Calculated properties

Al2Se5 in C2/m, monoclinic, -3% uniaxial strain parallel to [010] by HSE06+D3(BJ) (remark: without LO-TO splitting) => highest-frequency Γ mode without LO–TO splitting 476 cm^-1
HfSnS2Se2 in Cm, -4.5% uniaxial strain along [001], other dimensions held by r2SCAN+D3(BJ) (remark: without LO-TO splitting) => highest-frequency Γ mode without LO–TO splitting 332 cm^-1
MgO in P42/mnm, tetragonal by r2SCAN (remark: without LO-TO splitting) => highest-frequency Γ mode without LO–TO splitting 626 cm^-1 [observed: MgO (rocksalt, Fm-3m): highest zone-centre phonon = 396.5 cm⁻¹ (single crystal, 295 K, infrared reflectance)]
HfAlC2 in P4/mmm, tetragonal, -2.4% uniaxial strain parallel to [001] by PBEsol (remark: without LO-TO splitting) => highest-frequency Γ mode without LO–TO splitting 717 cm^-1
Sc2PBi in P63/mmc, hexagonal, at 2 GPa by MACE-MPA-0 (machine-learned potential) (remark: without LO-TO splitting) => highest-frequency Γ mode without LO–TO splitting 333 cm^-1
ScZrN2 in P4/mmm, tetragonal, -1.5% uniaxial strain parallel to [110] by optPBE-vdW (remark: without LO-TO splitting) => highest-frequency Γ mode without LO–TO splitting 526 cm^-1
CsCl-type CoSi in Pm-3m by MACE-MPA-0 (machine-learned potential) (remark: without LO-TO splitting) => highest-frequency Γ mode without LO–TO splitting 296 cm^-1 [observed: CoSi (B20 cubic, P213): highest zone-centre phonon = 423.4 cm⁻¹ (single crystal, 40 K, inelastic neutron scattering)]
ZrTi2Ru in P4/mmm, tetragonal by PBEsol (remark: without LO-TO splitting) => highest-frequency Γ mode without LO–TO splitting 291 cm^-1
Cu2HgGeTe2SSe in Cm, monoclinic, -2.4% uniaxial strain parallel to [001] by PET-MAD-S 1.6 (machine-learned potential) (remark: without LO-TO splitting) => highest-frequency Γ mode without LO–TO splitting 310 cm^-1
MoSi2-type Au2Al, ε_biax = +3% in the (110) plane by r2SCAN (remark: without LO-TO splitting) => highest-frequency Γ mode without LO–TO splitting 243 cm^-1
InBiTe2 in R-3m, rhombohedral by PBEsol (remark: without LO-TO splitting) => highest-frequency Γ mode without LO–TO splitting 104 cm^-1
Cu8Ga in I4/mmm, tetragonal by r2SCAN (remark: without LO-TO splitting) => highest-frequency Γ mode without LO–TO splitting 222 cm^-1
TlSbF4 in C2, monoclinic, ε_biax = +1% in the (001) plane by HISS (remark: without LO-TO splitting) => highest-frequency Γ mode without LO–TO splitting 552 cm^-1
Ti2Pt3 in C2/m, monoclinic by EAM (force field) (remark: without LO-TO splitting) => highest-frequency Γ mode without LO–TO splitting 284 cm^-1
TiTaCu in P4/nmm, tetragonal, at 6 GPa by HSE06 (remark: without LO-TO splitting) => highest-frequency Γ mode without LO–TO splitting 271 cm^-1
CaYRu2Si2 in P4mm by PET-OMat-S (machine-learned potential) (remark: without LO-TO splitting) => highest-frequency Γ mode without LO–TO splitting 352 cm^-1
SrIn2Se4 in I422, tetragonal by BEEF-vdW (remark: without LO-TO splitting) => highest-frequency Γ mode without LO–TO splitting 227 cm^-1
In2Al4P3As3 in P3m1, trigonal by GFN1-xTB (tight binding) (remark: without LO-TO splitting) => highest-frequency Γ mode without LO–TO splitting 424 cm^-1
Y2Cu2Te in P-6m2, hexagonal by PBEsol (remark: without LO-TO splitting) => highest-frequency Γ mode without LO–TO splitting 247 cm^-1
ordered GaP0.25As0.5Sb0.25 in P-4m2, tetragonal by LDA (remark: without LO-TO splitting) => highest-frequency Γ mode without LO–TO splitting 346 cm^-1
zinc-blende SiGe in F-43m, -1.2% biaxial strain in the (110) plane by PET-MAD-S 1.6 (machine-learned potential) (remark: without LO-TO splitting) => highest-frequency Γ mode without LO–TO splitting 423 cm^-1 [observed: Si0.5Ge0.5 (diamond-type random alloy, Fd-3m): highest zone-centre phonon = 490 cm⁻¹ (film, 300 K, Raman scattering)]
InTaF6 in R-3m by PBEsol (remark: without LO-TO splitting) => highest-frequency Γ mode without LO–TO splitting 672 cm^-1
CuAu in Pmma, orthorhombic by PBEsol (remark: without LO-TO splitting) => highest-frequency Γ mode without LO–TO splitting 199 cm^-1
ordered Al0.5Ga1.5S3 in P1, triclinic by PBEsol (remark: without LO-TO splitting) => highest-frequency Γ mode without LO–TO splitting 486 cm^-1